Compound & Space group & System & Method & Remark & V/N [Å^3/atom] & observed \\
\hline
Sn$_4$Pt & P3$_1$21 & - & r2SCAN & - & 24 & Sn4Pt (Ccce): volume 23.39 Å³/atom (diffraction) \\
CdUO$_4$ & Cmmm & uniaxial strain ε = +1.6% along [001] & r2SCAN & - & 14 & unstrained CdUO4 (Cmmm): volume 14.09 Å³/atom (diffraction) \\
Rh$_7$Ti & Fm$\bar{3}$m & - & PBEsol & - & 14 & - \\
C$_7$H$_5$As & Pc & - & r2SCAN+D3(BJ) & - & 12 & - \\
Pd$_2$Nb$_2$GeSi & Pmc2$_1$ & - & r2SCAN & - & 15 & - \\
MgZn2 & C2/c & +1.5% biaxial strain in the (001) plane & WC & - & 16 & unstrained MgZn2 (P63/mmc): volume 16.23 Å³/atom (diffraction) \\
Ga$_4$AlMn$_3$Co$_8$ & Pm$\bar{3}$m & - & PBEsol & - & 11 & - \\
C9H3Cl2NO2S & C2/c & at 3 GPa & rVV10 & - & 11 & C9H3Cl2NO2S (C2/c) at ambient pressure: volume 13.11 Å³/atom (120 K, diffraction) \\
PdFeCaGe$_2$ & I$\bar{4}$m2 & - & PBEsol & not the ground state & 17 & - \\
BaVO2H & P4/mmm & - & PBEsol & - & 12 & - \\
potassium oxopentachloromolybdate(V) & I4mm & - & PBEsol & - & 25 & K2MoOCl5 (Pnma): volume 25.21 Å³/atom (diffraction) \\
Ti5Fe4Au & P4/mmm & - & SG4 & - & 13 & - \\
CuV2Se6 & C2/m & - & rev-vdW-DF2 & - & 20 & - \\
GaAg$_3$Sr & I4mm & - & MACE-MPA-0 (machine-learned potential) & doubtful: it relaxed to a cell whose proportions differ from the given one's by over 8% & 24 & - \\
Sn$_4$Co$_2$Pd & C2/m & - & MACE-MPA-0 (machine-learned potential) & - & 19 & - \\
pyrochlore bismuth iridate & - & uniaxial strain ε = -0.8% along [111] & PET-MAD-S 1.6 (machine-learned potential) & - & 13 & - \\
Ta6Pt7 & R-3m & - & r2SCAN & - & 17 & - \\
TiNb$_2$SiC$_4$ & P3m1 & - & LDA & - & 12 & - \\
InB$_3$N$_4$ & Cm & - & SevenNet-0 (machine-learned potential) & - & 11 & - \\
CrSrF$_6$ & Fm$\bar{3}$m & - & SCAN+rVV10 & - & 19 & CrSrF6 (R-3m): volume 12.52 Å³/atom (diffraction) \\
InMg$_2$NaSe$_4$ & Aem2 & - & PBEsol & - & 28 & - \\
C2H6N10O2 & P-1 & at 3 GPa & r2SCAN+D3(BJ) & - & 8 & C2H6N10O2 (P-1) at ambient pressure: volume 8.77 Å³/atom (298 K, diffraction) \\
BaKSb & F$\bar{4}$3m & - & PET-MAD-S 1.6+D3(BJ) (machine-learned potential) & - & 46 & - \\
SrNiTeO6 & P312 & - & MACE-MPA-0+D3(BJ) (machine-learned potential) & - & 13 & - \\
TiAl3-type InPd$_3$ & I4/mmm & uniaxial strain ε = -3% along [100] & r2SCAN & - & 16 & - \\
A7 phosphorus & - & - & PBEsol+D3(BJ) & - & 14 & P (Cmce): volume 19.03 Å³/atom (293 K, diffraction) \\
SnCuU & P6$_3$/mmc & +3% equibiaxial strain in (0001) & PBEsol & - & 20 & - \\
AlMn$_3$Cr$_2$ & P4/mmm & - & r2SCAN & - & 11 & - \\
AuIrMo & P2$_1$/m & - & TM & - & 15 & - \\
Bi$_2$Cu$_4$CoNi$_5$ & Cm & - & PBEsol & - & 13 & - \\
GaRuFe & P1 & - & PBEsol & - & 13 & - \\
BiGd$_2$O$_2$ & I4/mmm & +1% equibiaxial strain in (001) & PBEsol & - & 20 & - \\